DFT results

crystal & space group & experiment & theory & result \\
\hline
NaLiGd₂O₄ & P2₁, #4 & - & r²SCAN & magnetic moment 0.00 μ_B/atom \\
Nb3Mn2FeB3 & Cmcm & - & r²SCAN & volume 12.1 Å3/atom \\
Ba5CoMn3O11 & R3m & - & r²SCAN & calculated smallest valence-to-conduction band separation at the same k-point 0.24 eV \\
Mn2Fe4Ir3Pt3 & P4/mmm & - & GGA-PBE & calculated E_gap 0.00 eV \\
HoTl3 & Pm-3m & volume = 25.40 Å³/atom (diffraction) & GGA-PBE & volume 27.1 Å3/atom \\
La₂Ru₂Be₃ & P-3m1, #164 & - & r²SCAN+rVV10 & magnetic moment 0.00 μ_B/atom \\
MgMn₂MoO₆ & R3, #146 & - & r²SCAN & volume 10.8 Å3/atom \\
Cs₂Pd₃Se₄ & R-3m, #166 & - & r²SCAN & volume 31.1 Å3/atom \\